First-principles data

Within PET-MAD-S 1.6+D3(BJ) (machine-learned potential), ordered MoS1.5Se0.5 [No. 187] (P-6m2 ordering, 15% unlike pairs) is found to have a volume per atom of 18 Å^3/atom. NbTa2HfO8 [No. 44] was studied in GGA-PBE, where its volume per atom equals 12 Å^3/atom. Ru3Mn9Eu2As7 [No. 174] was studied in PBE+U, where its volume per atom equals 15 Å^3/atom. B2 TiRu [Pm-3m] (at 6 GPa) was studied in GGA-PBE, where its volume per atom equals 14 Å^3/atom. When TiRu (Pm-3m) at ambient pressure is measured, the volume is 14.47 Å³/atom (diffraction). Within GGA-PBEsol, ordered Cd0.75Zn0.25S [No. 6] is found to have a volume per atom of 23 Å^3/atom. Within PET-MAD-S 1.6 (machine-learned potential), PdPt3GeSi3 [No. 6] ((001)-plane biaxial strain: -0.8%) is found to have a volume per atom of 15 Å^3/atom. Within GGA-PBEsol, ordered In0.25Ga0.625Al0.125N [No. 8] ((100)-plane biaxial strain: +3%) is found to have a volume per atom of 13 Å^3/atom. Sn3Mg5Cs2 [No. 139] was studied in PET-OMAD-S (machine-learned potential), where its volume per atom equals 31 Å^3/atom. Within PET-OMAD-S (machine-learned potential), RuMoRbAs2 [No. 119] (uniaxially strained by +0.8% along [110]) is found to have a volume per atom of 23 Å^3/atom. 8H-SiC [No. 186] (uniaxially strained by +1% along [1-100]) was studied in GGA-PBE, where its volume per atom equals 11 Å^3/atom. Measurements on unstrained SiC (8-layer polytype, P63mc) find a volume of 10.34 Å³/atom (diffraction). AlGa5As6 [No. 25] was studied in PET-OMAD-S (machine-learned potential), where its volume per atom equals 23 Å^3/atom. ZrNbN2 [R-3m] was studied in r²SCAN, where its volume per atom equals 11 Å^3/atom. Within rVV10, SnNbTe4 [No. 156] ((0001)-plane biaxial strain: +1.5%) is found to have a volume per atom of 32 Å^3/atom. Within GGA-PBEsol, ordered Hf0.5Ti0.5Sn0.5Si0.5O4 [No. 119] (P = 16 GPa) is found to have a volume per atom of 11 Å^3/atom. Within SCAN, Os [No. 194] is found to have a volume per atom of 13 Å^3/atom. In experiments on it, the volume is 13.98 Å³/atom (diffraction). γ-GeTe [No. 62] was studied in r2SCAN+rVV10, where its volume per atom equals 27 Å^3/atom. When GeTe (Fm-3m) is measured, the volume is 27.27 Å³/atom (diffraction). Within PBE+U, Mn3ZrCa4O12 [No. 38] is found to have a volume per atom of 12 Å^3/atom. MgSrCl4 [No. 123] was studied in GGA-PBEsol, where its volume per atom equals 24 Å^3/atom. ordered Cd0.5Zn0.5S [No. 156] was studied in Stillinger-Weber (force field), where its volume per atom equals 22 Å^3/atom. ordered In0.5Ga0.5Se0.5Te0.5 [No. 8] ((100)-plane biaxial strain: -0.5%) was studied in GGA-PBEsol, where its volume per atom equals 24 Å^3/atom. Within PET-MAD-S 1.6 (machine-learned potential), ordered Ga0.125Al0.875P [No. 6] is found to have a volume per atom of 21 Å^3/atom. BaSrZrSnO6 [F-43m] was studied in GGA-PBE, where its volume per atom equals 15 Å^3/atom. Within GGA-PBEsol, NiSi2 [No. 225] is found to have a volume per atom of 13 Å^3/atom. In experiments on it, the volume is 13.17 Å³/atom (diffraction). Within r²SCAN, Nb3Si [No. 221] is found to have a volume per atom of 17 Å^3/atom. In experiments on it, the volume is 18.79 Å³/atom (diffraction).